{"compound": "orthorhombic Sr2SiS4", "space_group": "Ama2, No. 40", "system": "neutral sulfur vacancy defect (VS) (3-fold site), 28-atom supercell", "method": "r2SCAN0", "calculated largest energy gap near the Fermi level [eV]": 4.022, "calculated ε(lowest unoccupied) − ε(highest occupied) [eV]": 4.022, "experiment": "undoped Sr2SiS4 (monoclinic P21/m): band gap = 4.35 eV (powder, diffuse reflectance)"}
{"compound": "monoclinic Pb5SnTe6", "space_group": "P2/m, No. 10", "system": "antimony on the tellurium site (SbTe) (site 2 of 4), 1 of 12 replaced", "method": "HSE06", "calculated largest energy gap near the Fermi level [eV]": 0.597, "calculated ε(lowest unoccupied) − ε(highest occupied) [eV]": 0.000}